orthorhombic intermetallic HfZrAg (Immm) | PET-MAD-S 1.6 (machine-learned potential) | volume 21 Å³/atom
tetragonal cerium ruthenium silicide (CeRu2Si2) (I4/mmm) | LDA+U | volume 16 Å³/atom [expt.: volume 17.15 Å³/atom (diffraction)]
Cu3Ag (Pmmn) | r²SCAN | volume 13 Å³/atom
Sc2InP (R-3m) | MACE-MPA-0 (machine-learned potential) | volume 22 Å³/atom
In2Ti2Al3Sb7 (R3m) | PET-OMat-S (machine-learned potential) | volume 30 Å³/atom
Sc5GaN6 (C2/m), +1% biaxial strain in the (001) plane | GGA-PBEsol | volume 11 Å³/atom
double perovskite Cs2NaSmCl6 | GGA-PBEsol | volume 31 Å³/atom
orthorhombic tin lead silicide (Sn5Pb3Si2) (Imm2) | SCAN | volume 33 Å³/atom